Computed values

- Ca2H2O2ClBr (P3m1): DFT-HSE06 (remark: without LO-TO splitting) top zone-centre optical mode 3803 1/cm
- Li3Sc3Ag3Al2Ga (Imm2), biaxially strained by +0.5% in the (001) plane: DFT-r2SCAN (remark: without LO-TO splitting) top zone-centre optical mode 396 1/cm
- VPd2Au (P4/mmm), +1.5% strain along the [100] axis, no transverse cell relaxation: DFT-PBEsol (remark: without LO-TO splitting) top zone-centre optical mode 270 1/cm
- Zr2TiAu (P4/mmm), -0.8% biaxial strain in the (100) plane: EAM (force field) (remark: without LO-TO splitting) top zone-centre optical mode 234 1/cm
- AgTl2TaO4 (Cm): SevenNet-l3i5 (machine-learned potential) (remark: without LO-TO splitting) top zone-centre optical mode 788 1/cm
- Rb2Ba2BiSb (P-4m2), constrained to the K2Ba2BiSb lattice: DFT-r2SCAN (remark: without LO-TO splitting) top zone-centre optical mode 117 1/cm
- scheelite-type YVO4: DFT-r2SCAN (remark: without LO-TO splitting) top zone-centre optical mode 848 1/cm; vs experimental value: highest zone-centre phonon 829.4 cm⁻¹ (Raman scattering)
- GeSi2 (P-3m1), external pressure of 2 GPa: DFT-PBEsol (remark: without LO-TO splitting) top zone-centre optical mode 500 1/cm
- Fe5Pt (Cmmm): DFT-r2SCAN (remark: without LO-TO splitting) top zone-centre optical mode 297 1/cm
- Mo2Si (I4/mcm): DFT (LDA) (remark: without LO-TO splitting) top zone-centre optical mode 495 1/cm
- WGe2 (I4/mmm), +1.5% uniaxial strain along [100], other dimensions held: DFT-PBEsol (remark: without LO-TO splitting) top zone-centre optical mode 267 1/cm
- BaMgYWO6 (Cm): DFT-PBEsol (remark: without LO-TO splitting) top zone-centre optical mode 764 1/cm